First-principles data

* rhombohedral GeSi₆C₇ (R3m): mBJ calculated bandgap 2.57 eV
* WZ InP: GW (G0W0 from PBEsol) calculated bandgap 1.21 eV [measured: InP (P63mc): band gap = 1.42 eV (nanostructure, 300 K, photoluminescence)]
* rhombohedral LaLuSc₂O₆ (R3): HSE06 hybrid DFT calculated bandgap 5.84 eV
* hexagonal Y₂GaAs₃ (P6̄m2): DFT (PBEsol) calculated bandgap 0.00 eV